## FePt in R$\bar{3}$m, #166
DFT (r2SCAN) results
net magnetic moment μ: 1.7 μB/atom
lab value: FePt (L1_0, P4/mmm): saturation moment per atom 1.7 μB (approximate value, magnetometry)

## RbNi$_2$F$_6$ in C2/c, #15
PBE+U results
net magnetic moment μ: 0.0 μB/atom

## TiO$_2$ in P3$_1$21, #152, -2% biaxial strain in the (0001) plane
Buckingham (force field) results
remark: doubtful
average volume per atom: 21 Å^3/atom
lab value: unstrained TiO2 (P42/mnm): volume 10.38 Å³/atom (diffraction)

## HfNb$_2$TiC$_4$ in R3m, #160
LDA (VWN) results
calculated band gap: 0.0 eV

## In$_2$GaSb$_3$ in P3m1, #156
PBE+D3(BJ) results
elastic modulus C$_{44}$: 19.60 GPa

## Hf$_4$Zr$_2$C$_3$N$_3$ in Cm, #8, -1.2% biaxial strain in the (010) plane
DFT-PBE results
maximum first-shell Zr–neighbour separation r$_{max}$: 2.363 Å
strain component in the direction normal to (010): 0.656 %

## TiSiO$_4$ in P2, #3, -3% biaxial strain in the (100) plane
rigid-ion Morse (force field) results
average volume per atom: 15 Å^3/atom

## AuCu$_3$Ge$_4$ in P2/m, #10, -3% uniaxial strain along [100]
PET-OMat-S (machine-learned potential) results
energy relative to the unstrained structure: 6.377 meV atom⁻¹
uniaxial stress (tension positive): -4.189 GPa

## Zr$_4$HfO$_{10}$ in Immm, #71
DFT (r2SCAN) results
average volume per atom: 11 Å^3/atom

## alpha-Si$_3$N$_4$
GFN1-xTB (tight binding) results
average volume per atom: 11 Å^3/atom
lab value: volume 10.49 Å³/atom (diffraction)

## SnGeSi$_4$ in Cm, #8, +1.6% uniaxial strain along [100]
DFT-PBEsol results
average volume per atom: 25 Å^3/atom

## BaSrZrTiO$_6$ in Pmmm, #47, at 8 GPa
DFT-PBE results
maximum first-shell Ti–neighbour separation r$_{max}$: 2.028 Å
(V − V$_0$)/V$_0$: -4.495 %